Computed values

Within DFT (LDA), LiZrSe2 in P-3m1 (uniaxial strain ∥ [0001]: +1.5%) is found to have a density of states within about 0.2 eV of the Fermi level of 0.378 states/eV per atom, a mean Fermi velocity of 5.514 10⁵ m/s, an energy relative to the unstrained cell of 0.957 meV/atom and a uniaxial stress, positive in tension of 1.288 GPa.
Within DFT-r2SCAN, Cu3O in P-31m (under 6 GPa) is found to have a change in volume of -3.373 %.
Y2ScInN4 in Cmmm (uniaxial strain ∥ [010]: -3%) was studied in DFT-PBEsol, where its energy relative to the unstrained cell equals 9.974 meV/atom and its uniaxial stress, positive in tension equals -8.236 GPa.
NiSnF6 in R-3 was studied in DFT-PBEsol, where its volume equals 13.0 Å³/atom. Experiment gives it a volume of 13.18 Å³/atom (diffraction).